PBE+D3(BJ) gives NbGaS4 (space group P2/m, #10) a volume of 19.4 Å³/atom.

SCAN gives Al2YScO6 (space group R32, #155) (remark: doubtful: it includes the strain energy of another functional's geometry) a formation energy of -3.63 eV/atom.

rigid-ion Morse (force field) gives TiSi2O6 (space group C2, #5) (under biaxial strain of -0.75% in the (001) plane) a volume of 14.2 Å³/atom.

r²SCAN gives a two-dimensional crystal of ReMo2S3Se3 (-1.5% equibiaxial in-plane strain) a mean distance to the nearest neighbour of 2.421 Å, a height between the outermost atoms of 3.381 Å, a shortest distance from Se to its first shell of neighbours of 2.513 Å and a longest distance from Se to its first shell of neighbours of 2.539 Å.

LDA predicts that W2ZnCdO8 (space group P2, #3) (-1.5% axial strain in the [010] direction) has a longest distance from Zn to its first shell of neighbours of 2.200 Å and a mean transverse strain of 0.496 %.

GGA-PBE predicts that SnSi6C7 (space group I-4m2, #119) (under biaxial strain of -1% in the (001) plane) has a mean electron effective mass of 0.30 m_e.

GFN1-xTB (tight binding) predicts that Al2GaPAs2 (space group I-4m2, #119) ((001) plane strained biaxially by +3%, remaining dimensions unchanged) (remark: without LO-TO splitting) has a highest zone-center phonon frequency of 348 cm-1.

revPBE gives wurtzite BiIn (remark: doubtful) a density of states within about 0.2 eV of the Fermi level of 0.055 states/eV per atom.

MACE-MPA-0 (machine-learned potential) predicts that Bi2Ag (space group P2_1/m, #11) has a formation energy of 0.07 eV/atom.

r²SCAN predicts that fluorite-type ScH2 (space group Fm-3m, #225) has a volume of 9.1 Å³/atom. In experiments on it, the volume is 9.12 Å³/atom (diffraction).

GFN1-xTB (tight binding) gives TiGa2O5 (space group C2/c, #15) (+0.8% axial strain in the [010] direction) a volume of 10.0 Å³/atom.

SevenNet-l3i5 (machine-learned potential) gives B2 AlRu (space group Pm-3m) (-1% uniaxial strain along [111]) a lowest optical phonon at the zone centre (negative if imaginary) of 230.3 cm⁻¹.